Computed values

[PBEsol] trigonal Al3P2As (space group P3m1) (remark: without LO-TO splitting): maximum zone-center phonon frequency (no LO-TO splitting) = 434 cm⁻¹
[LDA] Cu3NbO4 (space group P-43m) (remark: doubtful: the gap is so narrow that the bands may be crossed or inverted): calculated lowest direct bandgap = 0.395 eV
[PET-MAD-S 1.6 (machine-learned potential)] hexagonal tantalum carbide (space group P63/mmc): isotropic shear modulus μ (Hill approximation) = 107.7 GPa, Young's modulus (Voigt–Reuss–Hill average) = 281.4 GPa, relative energy (rocksalt phase = 0) = 105.3 meV/atom [experiment: TaC (B1, Fm-3m): shear modulus 220 GPa (300 K); TaC (Fm-3m): Young's modulus 540 GPa]
[PET-OMat-S (machine-learned potential)] tetragonal Rb2InScSe4 (space group I-42m): volume per atom = 31.9 Å³ per atom
[PBE0] trigonal InScN2 (space group P3m1), +2% [1-100] uniaxial strain: calculated lowest direct bandgap = 3.107 eV
[LDA] hexagonal Pd2RuIrGe2 (space group P-6m2) (remark: doubtful: it includes the strain energy of another functional's geometry): formation energy from the elements = -0.18 eV atom⁻¹
[PBE] cubic SrNbO3, P = 5 GPa: volume per atom = 13.0 Å³ per atom [experiment: SrNbO3 (Pnma) at ambient pressure: volume 13.07 Å³/atom (diffraction)]
[vdW-DF2] GeSi2O6 (space group C2), -4.5% biaxial strain in the (001) plane: electron effective mass = 0.55 m_e
[PBEsol] orthorhombic titanium monosilicide (space group Cmmm): d_max from Ti to its first coordination shell = 2.803 Å
[LAK] CsCl-type AlPt: density of states within about 0.2 eV of the Fermi energy = 0.307 states/eV per atom, mean magnitude of the group velocity on the Fermi surface = 10.85 10⁵ m/s
[PET-OMAD-S (machine-learned potential)] monoclinic Y6InAlN8 (space group C2/m), -0.75% [100] uniaxial strain: volume per atom = 13.2 Å³ per atom
[LAK] orthorhombic ZrSi2O6 (space group C222), P = 4.5 GPa (remark: doubtful): directional harmonic mean hole mass ⟨1/m_h*⟩⁻¹ = 1.774 m_e
[MACE-MPA-0 (machine-learned potential)] Pd2TeSe3 (space group P21), -0.75% biaxial strain in the (010) plane: volume per atom = 21.5 Å³ per atom
[optB88-vdW] orthorhombic MgGeN2 (space group Pna21), +3% biaxial strain in the (100) plane: ΔE vs. the undeformed cell = 18.64 meV/atom, mean biaxial stress (tension positive) = 8.058 GPa
[PBEsol] rhombohedral Gd2SeO (space group R-3m): ρ_calc = 9.118 g/cc, mean NN distance = 2.571 Å, a-axis length = 3.679 Å, lattice constant c = 19.09 Å, mean bond length between the O site and its 6 nearest neighbours = 2.476 Å
[vdW-DF-C09] hexagonal Mn3Fe3Sn2 (space group P-6m2): net magnetization = 1.39 μB per atom
[r²SCAN] WS3 (space group Pm-3m) (remark: doubtful: it includes the strain energy of another functional's geometry): formation energy from the elements = -0.01 eV atom⁻¹
[PBE] cubic SrCa (space group Pm-3m): calculated E_gap = 0.00 eV
[PBE+D3(BJ)] MgZn2O3 (space group P3m1), +0.75% biaxial strain in the (0001) plane: volume per atom = 12.1 Å³ per atom
[rev-vdW-DF2] W2SeTe3 (space group P21/m): formation energy from the elements = -0.18 eV atom⁻¹
[PET-OMAD-S+D3(BJ) (machine-learned potential)] Mg2InAl3O8 (space group Cm), -0.8% biaxial strain in the (100) plane: ΔE vs. the undeformed cell = 1.408 meV/atom, mean biaxial stress (tension positive) = -2.803 GPa
[SCAN] monoclinic Pt2Pd2GeSi3 (space group Pm): density of states within about 0.2 eV of the Fermi energy = 0.242 states/eV per atom
[PET-MAD-S 1.6 (machine-learned potential)] Ag4AsCl (space group R-3m) (remark: without LO-TO splitting): maximum zone-center phonon frequency (no LO-TO splitting) = 206 cm⁻¹
[LDA] monoclinic TaMo3N4 (space group P2/m) (remark: doubtful: it includes the strain energy of another functional's geometry): formation energy from the elements = -0.98 eV atom⁻¹
[PBE] orthorhombic cobalt monosilicide (space group Pnma): net magnetization = 0.13 μB per atom
[PBE+U] Eu2SmGa11 (space group C2/m): a-axis length = 11.06 Å, b-axis lattice constant = 12.97 Å, lattice constant c = 4.403 Å, lattice angle β of the conventional cell = 113.2 degrees
[r²SCAN] tetragonal Ba2ZrSnO6 (space group P4/mmm), using the Ba2TiSnO6 cell parameters: mean NN distance = 2.194 Å, mean bond length between the Zr site and its 6 nearest neighbours = 2.044 Å
[PBEsol] monoclinic Ti4GeSi7 (space group C2), +3% [001] uniaxial strain: density of states within about 0.4 eV of the Fermi energy = 0.387 states/eV per atom, ΔE vs. the undeformed cell = 14.32 meV/atom, uniaxial stress (tension positive) = 10.73 GPa
[PET-OMAD-S+D3(BJ) (machine-learned potential)] tetragonal Rb2SnGeI6 (space group P4/mmm) (remark: without LO-TO splitting): maximum zone-center phonon frequency (no LO-TO splitting) = 135 cm⁻¹
[PBEsol] trigonal Cd2ZnSe3 (space group P3m1): compression modulus = 55 GPa
[LDA] wurtzite gallium nitride (space group P63mc): static dielectric constant = 10.0 [experiment: static permittivity 10 (300 K)]
[PBEsol] trigonal silver aluminium sulfide (space group P3m1), +2% [1-100] uniaxial strain: electron effective mass = 0.37 m_e